- PdSnF6 in R-3: hybrid DFT (HSE06) energy of formation -2.15 eV/atom
- BaReO3N in P4_1: hybrid DFT (HSE06) calculated band gap 4.40 eV
- CsGeH3 in P2_1/m: DFT (r2SCAN) calculated band gap 2.63 eV
- ScNi4B in P6/mmm: DFT (r2SCAN) shear modulus 85 GPa, Young's modulus 222 GPa
- LaNI in C2/m: r2SCAN+rVV10 shear modulus 19 GPa, Young's modulus 49 GPa
- CsAuBr4 in P2_1/c: r2SCAN+rVV10 density 5.12 g/cm³, energy above competing phases -11 meV/atom, cohesive energy 2.64 eV/atom
- LiSbO3 in Fddd: hybrid DFT (HSE06) calculated least direct gap 4.64 eV
- LaZn2As2 in P-3m1: DFT (r2SCAN) energy of formation -0.81 eV/atom
- Ti5Nb7Sn4 in P2: DFT (PBE) bulk modulus 140 GPa
- CrF4 in R-3: DFT (r2SCAN) density 3.34 g/cm³, cohesive energy 4.05 eV/atom; vs observed: CrF4 (amorphous): density = 2.89 g/cm³
- NaMnF4 in P2_1/c: DFT (r2SCAN) (remark: the magnetic order is undecided) largest atomic moment 3.23 μB, magnetisation 0.60 T, lead of parallel spins over the best other order 0.0 meV per magnetic atom; vs observed: ordered moment = 3.5 μB (for Mn, 4 K, neutron powder diffraction)
- Cs2Si2S5 in I-42m: hybrid DFT (HSE06) calculated least direct gap 3.88 eV
- Mn2FeCrO6 in R3: DFT (r2SCAN) calculated band gap 0.62 eV
- K2LiFe3Se4 in Cm: DFT (r2SCAN) energy above competing phases 44 meV/atom
- LaLu3S4 in I4/mmm: DFT (r2SCAN) density 7.85 g/cm³, energy above competing phases 80 meV/atom, cohesive energy 5.68 eV/atom, states at Fermi level 0.44 per eV per atom
- LiSc2Al3 in R-3m: DFT (r2SCAN) volume 18.0 Å³/atom